Na4RuPtSb4 in P-1 by revTPSS → density of states within about 0.4 eV of the Fermi energy 0.458 states/eV per atom
ordered In$_{0.25}$Ga$_{0.5}$Al$_{0.25}$Sb in #1, neutral antisite gallium on the aluminum sublattice, 32-atom host supercell, chemical potentials taken from the elemental phases by r2SCAN meta-GGA → defect formation enthalpy ΔH$_{f}$ 0.1 eV
wurtzite zinc monoxide, (10-10)-oriented surface, film thickness 14.2 Å by PET-OMat-S (machine-learned potential) → surface energy σ 0.9 J/m^2
ordered SnSSe$_{0.5}$Te$_{0.5}$ in #156 by PBE+D3(BJ) → lattice parameter along the a axis 3.796 Å, lattice parameter c 24.15 Å
ordered AlP$_{0.5}$Sb$_{0.375}$As$_{0.125}$ in #160, neutral vacant antimony site, supercell size: 32 atoms by GGA-PBEsol (remark: doubtful) → total magnetic moment per cell 0.334 μ_B, maximum atom-resolved spin moment 0.025 μ_B
ordered Hf$_{0.5}$Zr$_{0.5}$STe in #6, neutral vacant sulfur site (next to 2 Hf and 1 Zr), supercell size: 24 atoms by r2SCAN+D3(BJ) → average outward displacement of the defect's nearest neighbors 0.396 Å, maximum host-atom displacement 0.403 Å
Ba2YInTe5 in P21, neutral Te-on-In antisite, 36-atom cell by GGA-PBE → total magnetic moment per cell 1 μ_B, maximum atom-resolved spin moment 0.270 μ_B
rock-salt RbH in Fm-3m, (110) surface, 8.4 Å film by HSE06@PBE → calculated E$_{g}$^dir 3.540 eV; vs observed: bulk RbH (Fm-3m): band gap = 4.91 eV (powder, optical transmission)
black arsenic by r2SCAN meta-GGA → density of states within about 0.2 eV of the Fermi energy 0.052 states/eV per atom
ordered Sn$_{0.5}$Ge$_{0.5}$Se$_{0.5}$Te$_{0.5}$ in #99, (110)-oriented surface, film thickness 8.9 Å by TPSS → calculated E$_{g}$^dir 0.511 eV
Pb$_{4}$GeSeTe$_{4}$ in #160, (11-20)-oriented surface, film thickness 4.4 Å by GGA-PBEsol → conduction band minimum below the vacuum level 3.7 eV
ordered SnSi$_{1.5}$Ge$_{1.5}$C in #8, gallium dopant on a tin site (4-fold site), 1/6 substitution by GGA-PBEsol → lattice parameter along the a axis 6.386 Å, b-axis lattice constant 3.687 Å, lattice parameter c 15.88 Å, average nearest-neighbor distance at the doped site 1.981 Å, lattice volume change on a per-atom basis -2.140 %
PtSnSe$_{4}$ in #10, ultrathin sheet, 2-layer stack by PBE+D3(BJ) → mean nearest-neighbor separation 2.561 Å, geometric thickness (center to center of the outermost atoms) 8.441 Å, mean interlayer distance 5.416 Å
strontium hydride bromide (SrHBr) in #129 by GLLB-SC → calculated energy gap 6.9 eV
Mo2SSe3 in P3m1, neutral Mo vacancy (next to 6 Se), 24-atom cell, from the pure elements by SevenNet-0 (machine-learned potential) (remark: doubtful: it includes the strain energy of another functional's geometry) → defect formation enthalpy ΔH$_{f}$ 3.5 eV
rutile GeO2 in P42/mnm, neutral O interstitial, 48-atom cell, Ge-rich by PET-OMat-S (machine-learned potential) → defect formation enthalpy ΔH$_{f}$ 6.1 eV